Calculated properties

ZnGeN2 (space group R-3m)
functional: PET-OMAD-S (machine-learned potential)
remark: without LO-TO splitting
top optical phonon: 618 cm⁻¹
lab value: ZnGeN2 (Pna21): highest zone-centre phonon 785.9 cm⁻¹ (single crystal, polarized micro-Raman)

Ti-Co-Pd compound TiCo2Pd (space group P4mm, no. 99)
functional: MACE-MPA-0 (machine-learned potential)
remark: without LO-TO splitting
top optical phonon: 224 cm⁻¹

Pb4S4Se4Zn (space group R3m, no. 160)
functional: PET-OMAD-S (machine-learned potential)
remark: without LO-TO splitting
top optical phonon: 294 cm⁻¹

tin lead germanide (SnPbGe2) (space group P-4m2, no. 115)
functional: PET-OMat-S (machine-learned potential)
remark: without LO-TO splitting
top optical phonon: 202 cm⁻¹